[DSH] ScInPbCl₆ (P312), using the ScInPbBr₆ cell parameters: computed direct band gap = 5.842 eV
[DFT-HSE06] Fr2As3 (Fmmm): computed direct band gap = 0.896 eV
[DFT-r2SCAN] CoCu₅Al (I4mm) (remark: doubtful: it includes the strain energy of another functional's geometry): enthalpy of formation = 0.01 eV atom⁻¹
[M11] Tl₂HfBr₅I (I4mm): computed E_gap = 8.50 eV
[OFR2] Sc3InO (Pm-3m), +1.5% uniaxial strain along [111], other dimensions held: electronic density of states near the Fermi level (within about 0.2 eV) = 0.681 states/eV per atom, strain energy = 2.156 meV per atom, uniaxial stress σ (positive in tension) = 2.873 GPa
[DFT-r2SCAN] Zr6NO (R-3): bulk modulus K = 139 GPa
[TM] TiRh (P4/mmm), +3% uniaxial strain along [001] (remark: doubtful: the average over energy may be far from the value at the Fermi level itself, and can even change the other way): electronic density of states near the Fermi level (within about 0.2 eV) = 1.185 states/eV per atom
[TASK] AgNaIn₂Te₄ (I4̄2m), using the AgCuIn₂Te₄ cell parameters: computed E_gap = 1.36 eV
[DFT-r2SCAN] Hf3ZrO8 (Amm2), +3% biaxial strain in the (001) plane: a = 3.691 Å, cell parameter along the b axis = 7.380 Å, c-axis length = 10.30 Å, calculated density = 8.930 g/cm3, average nearest-neighbor distance ⟨dNN⟩ = 2.092 Å, shortest Zr nearest-neighbour distance = 2.099 Å
[DFT-PBEsol] ordered Sc₀.₂Al₀.₈N (Imm2): conduction-band effective mass = 0.51 m0
[DFT-HSE06] Mg3CrN4 (C2/m): average nearest-neighbor distance at the 4-coordinate Cr site = 1.728 Å
[DFT-PBEsol] W₃BC₃ (Imm2): electronic density of states near the Fermi level (within about 0.2 eV) = 0.520 states/eV per atom
[DFT-PBEsol] La₅AgS₈ (I4̄), (100) in-plane biaxial strain of +1.6%, no out-of-plane cell relaxation: computed direct band gap = 1.744 eV
[PET-OMat-S (machine-learned potential)] NaCaTlGe (F4̄3m): arithmetic mean of the Voigt and Reuss shear moduli = 14.70 GPa, Hill-averaged Young's modulus = 38.02 GPa, c11 = 50.78 GPa, c12 = 20.51 GPa, c44 = 14.42 GPa, Poisson's ratio from the Hill-averaged bulk and shear moduli = 0.293
[DFT-r2SCAN] titanium(II) sulfide (TiS) (P6̄m2), at 8 GPa: average volume per atom = 14.2 Å³ per atom; vs observed: TiS (R-3m) at ambient pressure: volume 14.86 Å³/atom (diffraction)
[optB88-vdW] In₂PbCl₂Br₂ (C2/m), -2.4% (001) biaxial strain: computed E_gap = 1.78 eV
[DFT-HSE06] ordered Cd₀.₂₅Hg₀.₇₅Te (I4̄2m), -1% (100) biaxial strain: computed E_gap = 0.29 eV
[MACE-MPA-0 (machine-learned potential)] Ti9Cd3CN2 (P-3m1): average volume per atom = 14.8 Å³ per atom
[DFT-HSE06] SbS (P6₃/mmc): computed E_gap = 0.00 eV
[BLYP] SiGe₂ (C222₁): computed E_gap = 0.76 eV
[DFT-r2SCAN] NiRh₂Ti₃ (P3̄m1): enthalpy of formation = -0.64 eV atom⁻¹
[PET-OMat-S (machine-learned potential)] SnPtS₄ (Imma): average volume per atom = 23.0 Å³ per atom
[DFT-HSE06] Hf₃SiO₈ (I4̄2m): computed direct band gap = 6.562 eV, hole effective mass (harmonic mean over directions) = 2.131 m0
[DFT-HSE06] TaHf7N4 (P3m1), +1.6% biaxial strain in the (0001) plane: electronic density of states near the Fermi level (within about 0.4 eV) = 0.416 states/eV per atom, strain energy = 10.14 meV per atom, mean in-plane stress σ∥ (positive = tensile) = 6.614 GPa